Computed values

half-Heusler YNiSb, uniaxially strained by +3% along [001] | DFT (PBEsol) | volume 20.9 Å³ per atom [experiment: unstrained YNiSb (F-43m): volume 20.96 Å³/atom (diffraction)]
antiperovskite Sc3BIn (space group Pm-3m) | PET-OMAD-S (machine-learned potential) | volume 19.9 Å³ per atom [experiment: volume 18.96 Å³/atom (diffraction)]
BN (space group F-43m), -1.5% biaxial strain in the (001) plane | PBE+D3(BJ) | volume 5.7 Å³ per atom [experiment: unstrained BN (F-43m): volume 5.91 Å³/atom (diffraction)]
rock salt calcium sulfide (space group Fm-3m) | PET-MAD-S 1.6 (machine-learned potential) | volume 23.2 Å³ per atom [experiment: volume 23.03 Å³/atom (diffraction)]
Ni3PtAl4 (space group Im-3m) | PET-OMAD-S (machine-learned potential) | volume 12.5 Å³ per atom
D022 titanium trialuminide (space group I4/mmm), (001) plane strained biaxially by -0.75% | DFT (PBEsol) | volume 15.4 Å³ per atom
BaSr3 (space group Fm-3m) | DFT (PBEsol) | volume 53.0 Å³ per atom
BaRh2 (space group Fd-3m) | DFT (PBEsol) | volume 19.5 Å³ per atom
CdHgSe2 (space group P-4m2) | DFT (PBEsol) | volume 28.6 Å³ per atom
Y2SbP (space group P4/mmm) | PET-OMAD-S (machine-learned potential) | volume 25.5 Å³ per atom
hexagonal titanium diboride | DFT (PBEsol) | volume 8.4 Å³ per atom [experiment: volume 8.59 Å³/atom (diffraction)]
NbGa3 (space group I4/mmm) | DFT (PBEsol) | volume 15.4 Å³ per atom [experiment: volume 15.69 Å³/atom (diffraction)]